Calculated properties

PBEsol, at 300 K with vibrations run on TiB (space group Cmcm) finished: volume at 300 K with vibrations by PBEsol = 10.49 Å³ per atom [expt.: TiB (Pnma): volume = 10.67 Å³/atom (diffraction)]
a learned potential, harmonic, on a structure that the potential relaxed and DFT didn't run on ZrHfN (space group Cmmm) finished: lowest optical phonon at Γ (negative if imaginary) by a learned potential = 36 cm⁻¹, highest phonon at Γ without the LO shift by a learned potential = 571 cm⁻¹, lowest phonon among the waves that double the cell (negative if imaginary) by a learned potential = 79 cm⁻¹, most imaginary phonon (negative, or 0 if there is none) by a learned potential = 0 cm⁻¹, top of the phonon spectrum by a learned potential = 571 cm⁻¹, mean phonon frequency by a learned potential = 279 cm⁻¹
LDA run on SiS4 (space group I41/amd) finished: depth of absorption at 30.4 nm by TDDFT = 353.0 nm, depth of absorption at 58.4 nm by TDDFT = 17.2 nm, reflectance at 30.4 nm by TDDFT = 0.20 %, reflectance at 58.4 nm by TDDFT = 9.3 %, depth of absorption at 30.4 nm over that at 58.4 nm = 20.5
r2SCAN+rVV10 run on Zn2NaKP2 (space group Pmma) finished: formation energy = -0.54 eV/atom
r2SCAN+rVV10 run on KH2Cl3 (space group Imm2) finished: volume = 22.2 Å³/atom
the Bethe-Salpeter equation (on r2SCAN's bands) run on tetragonal zircon VBiO4 (space group I41/amd) finished: binding energy of the lowest singlet exciton by the Bethe-Salpeter equation = 0.425 eV, height of the first bright exciton above the lowest singlet = 0.000 meV, total oscillator strength of the first bright exciton = 2.34 per nm³, height of the lowest singlet exciton above the lowest triplet = 91.4 meV
r2SCAN run on demicheleite-(I) (BiSI) finished: electronic permittivity = 8.68
r2SCAN run on CaPd2Si2 (space group I4/mmm), (103) surface finished: surface energy = 1.09 J/m2